First-principles data

Task: estimate the DFT-r2SCAN result for shandite Ni3Sn2S2.
Answer: theoretical density 6.95 g/cm3, signed distance to the hull of all other phases (positive above) 1 meV/atom, cohesive energy of the solid 4.16 eV per atom and DOS at the Fermi level 0.40 per eV per atom
When Ni3Sn2S2 (R-3m) is measured, the density is 6.97 g/cm³ (rhombohedral, calculated from X-ray cell).

Q: What does HSE06+D3 give for (NH4)8Ti(TeBr6)3Br6 (space group Pm-3m)?
A: The mean atomic volume is 17.0 Å³/atom.

Task: estimate the r²SCAN+rVV10 result for As1 La5 S4 (space group I4/mmm, No. 139).
Answer: theoretical density 5.71 g/cm3, signed distance to the hull of all other phases (positive above) 8 meV/atom, cohesive energy of the solid 5.99 eV per atom and DOS at the Fermi level 0.46 per eV per atom

Q: What does DFT-r2SCAN give for Ba2 Ge1 S4 (space group P2_1/m, No. 11)?
A: The formation energy is -1.72 eV per atom.

Task: estimate the the study of adsorption in HSE06+D4 (starting from r²SCAN's structures) result for the (112) surface of Zr2Rh3Pd3 (space group Pmmm).
Answer: CO adsorption energy (HSE06+D4) -2.72 eV

Q: What does DFT (LDA) give for normal spinel MgAl2O4 (remark: with most of the surface rearranged)?
A: The weighted surface energy of the Wulff shape is 1.546 J/m², the equilibrium morphology flatness is 1, the crystal elongation from the Wulff construction is 1 and the formation energy of a 5 nm nanoparticle is -3.219 eV per atom.
When MgAl2O4 (Fd-3m) is measured, the mean surface energy is 1.8 J/m² (spinel, surface enthalpy, average over faces, derived indirectly, oxide melt solution calorimetry).

Task: estimate the DD-RSH-CAM with spin-orbit coupling result for O9 Sc4 Sr3 (space group R3, No. 146).
Answer: computed excess of the smallest direct bandgap over the fundamental bandgap at the DD-RSH-CAM level 0.06 eV

Task: estimate the r²SCAN+rVV10 result for Ba2 Ca2 Zn1 (space group I4/mmm, No. 139).
Answer: crystal elongation from the Wulff construction 1, equilibrium morphology flatness 1.135, weighted surface energy of the Wulff shape 0.49 J/m², formation energy of a 5 nm nanoparticle 0.095 eV per atom and Wadell sphericity of the Wulff polyhedron 0.93

Q: What does DFT-r2SCAN give for the (11-2) surface of Bi5Ru2O12 (space group C2/m)?
A: The surface energy per unit area is 0.45 J/m².

Q: What does G0W0 from r²SCAN (with r²SCAN's spin-orbit coupling added) give for Ag2 Cd1 S1 Si1 Te3 (space group Cm, No. 8)?
A: The computed direct bandgap Eg,dir (G0W0 with SOC) is 1.32 eV and the computed difference between the direct and fundamental band gaps (G0W0+SOC) is 0.03 eV.

Q: What does the study of adsorption in HSE06+D4 (starting from r²SCAN+rVV10's structures) give for an I1 N1 Th1(001) slab (space group P4/nmm, No. 129)?
A: The E_ads(H) from HSE06+D4 is 2.10 eV.

Q: What does r²SCAN+rVV10 give for 2H-NbSe2?
A: The formation energy is -1.01 eV per atom.

Task: estimate the DFT-r2SCAN result for a Ba2 O8 Sr1 V2(0001) slab (space group R-3m, No. 166).
Answer: surface energy per unit area 0.57 J/m²

Q: What does r²SCAN+rVV10 give for As3 Ga4 N1 (space group P-43m, No. 215)?
A: The magnetization M is 0.00 Bohr magnetons per atom.

Task: estimate the DFT-r2SCAN result for a Mo1 Nb1 O4(010) slab (space group Cmmm, No. 65).
Answer: r2SCAN molecular adsorption energy of H2 -0.40 eV

Q: What does DFT-r2SCAN give for sellaite (MgF2)?
A: The computed band gap is 8.07 eV.
In experiments on it, the band gap is 12.4 eV (reflectance).